With DFT (LDA), we obtain for NaMgBN$_{2}$ in I$\bar{4}$m2, #119 (remark: doubtful: it includes the strain energy of another functional's geometry) an enthalpy of formation of -0.87 eV/atom.
Calculations on Ca$_{2}$IrZnC (calcium iridium zinc carbide) in P4/mmm, #123 with hybrid DFT (HSE06) yield a theoretical VBM–CBM gap of 0.00 eV.
Calculations on LaAgTe$_{2}$ (lanthanum silver telluride) in P$\bar{4}$2$_{1}$m, #113 (in the TbAgTe$_{2}$ lattice) with DFT (r2SCAN) yield a theoretical VBM–CBM gap of 0.95 eV.
With PET-MAD-S 1.6 (machine-learned potential), we obtain for Ru5Ir in P-62m an average volume per atom of 13.6 Å^3/atom.
Calculations on LaMn$_{2}$Si$_{2}$ (lanthanum manganese silicide) in I4/mmm, #139 with DFT-PBEsol yield an electronic DOS in a window of about ±0.2 eV centered on the Fermi energy of 0.597 states/eV per atom, a spin polarisation near the Fermi level of -2.99 % and a maximum site-projected spin moment of 1.783 Bohr magnetons. In experiments on it, the ordered moment is 2.4 μB (for Mn, roughly, the total moment in a canted structure, at 2 K, by neutron diffraction).
With rev-vdW-DF2, we obtain for AgAuZnSiTe$_{4}$ in I$\bar{4}$, #82 an average volume per atom of 30.7 Å^3/atom.
With DFT (r2SCAN), we obtain for MgZn$_{3}$Se$_{3}$Te in Pmm2, #25 (in the CdZn$_{3}$Se$_{3}$Te lattice) a theoretical direct gap E$_{g}$,dir of 1.684 eV.
Calculations on C2V3Mo in P-3m1 with PET-OMat-S (machine-learned potential) yield an average volume per atom of 11.4 Å^3/atom.
Calculations on CdI2-type SiS$_{2}$ in P$\bar{3}$m1, #164 ((0001) plane strained biaxially by +3%, remaining dimensions unchanged) with r²SCAN+D3(BJ) yield a lowest Γ-point phonon frequency excluding acoustic modes (imaginary reported as negative) of 236.0 cm-1.
With DFT-PBEsol, we obtain for ordered AlP$_{0.25}$As$_{0.75}$ in P$\bar{4}$m2, #115 a single-crystal elastic constant C13 of 57.23 GPa, a single-crystal elastic constant C33 of 111.9 GPa, a single-crystal elastic constant C44 of 53.18 GPa, a ν (Hill average) of 0.271, a calculated Vickers hardness (empirical relation) of 6.202 GPa and a polycrystalline longitudinal sound velocity of 6.199 km s⁻¹.
Calculations on HfSiC$_{2}$ in Pmc2$_{1}$, #26 ((001) in-plane biaxial strain of -2.4%) with hybrid DFT (HSE06) yield a theoretical VBM–CBM gap of 0.96 eV.
Calculations on the Zr-Fe-Ni compound Zr$_{8}$Fe$_{3}$Ni in P422, #89 with optB88-vdW yield an enthalpy of formation of -0.24 eV/atom.
Calculations on Mg$_{5}$InSi (magnesium indium silicide) in P4/mmm, #123 with DFT (r2SCAN) yield a ρ$_{ph}$(300 K) in the ab plane of 10.31 micro-ohm cm, a c-axis resistivity due to electron-phonon scattering at 300 K of 12.28 micro-ohm cm, an electron-phonon interaction constant lambda of 0.372 and an electron MFP at 300 K of 13.74 nm.
Calculations on Y$_{2}$ZnGeO$_{6}$ in R$\bar{3}$, #148 with MS1 yield an enthalpy of formation of -2.65 eV/atom.
With LAK, we obtain for SrNbOsGa in F-43m an enthalpy of formation of 0.20 eV/atom.
With DFT-PBEsol, we obtain for anticotunnite Li$_{2}$O ((001) in-plane biaxial strain of +2.4%) a lowest Γ-point phonon frequency excluding acoustic modes (imaginary reported as negative) of 149.0 cm-1, a mean electronic dielectric constant ε$_{∞}$ of 3.107 and a static refractive index n(0) averaged over directions of 1.763. Measurements on unstrained Li2O (Fm-3m) find an electronic permittivity of 2.68 (infrared reflectivity). Measurements on unstrained Li2O (antifluorite (C1), Fm-3m) find a refractive index of 1.644 (at 589 nm).
With r²SCAN+rVV10, we obtain for FeCu$_{4}$S$_{4}$ (iron copper sulfide) in I$\bar{4}$2m, #121 (pressure: 3 GPa) an electronic DOS in a window of about ±0.2 eV centered on the Fermi energy of 0.297 states/eV per atom, a spin polarisation near the Fermi level of 95.40 % and a maximum site-projected spin moment of 3.214 Bohr magnetons.
With DFT (r2SCAN), we obtain for MgVO$_{3}$ (magnesium vanadium oxide) in Cmcm, #63 (-2% strain applied along the [001] axis) a lowest Γ-point phonon frequency excluding acoustic modes (imaginary reported as negative) of 94.40 cm-1.
With DFT-PBEsol, we obtain for Mg3ZnO4 in Pm an enthalpy of formation of -2.37 eV/atom.
Calculations on the Hf-Ru-Ir-Al compound HfRuIrAl in F$\bar{4}$3m, #216 (in the TiRuIrAl lattice) with hybrid DFT (HSE06) yield a theoretical VBM–CBM gap of 0.76 eV.
With HISS+SOC, we obtain for Ti$_{3}$TaN (titanium tantalum nitride) in Pm$\bar{3}$m, #221 a theoretical VBM–CBM gap of 0.00 eV.
Calculations on InGa2Al3As6 in P3m1 (+4.5% biaxial strain in the (0001) plane) with PET-OMAD-S+D3(BJ) (machine-learned potential) yield a total energy per atom referenced to zero strain of 39.42 meV/atom and an avg. in-plane stress (+ = tension) of 5.666 GPa.
With PBEsol+DMFT, we obtain for Mg$_{2}$V$_{2}$IBr$_{7}$ in Cm, #8 (remark: not the ground state) a maximum long-time d-shell magnetic moment in the paramagnetic phase of 2.993 Bohr magnetons and a largest instantaneous d-shell moment m$_{inst}$ of 3.078 Bohr magnetons.
With DFT-PBEsol, we obtain for the Rh-Zn-Al compound RhZn$_{2}$Al in I$\bar{4}$m2, #119 a lowest Γ-point phonon frequency excluding acoustic modes (imaginary reported as negative) of 119.4 cm-1.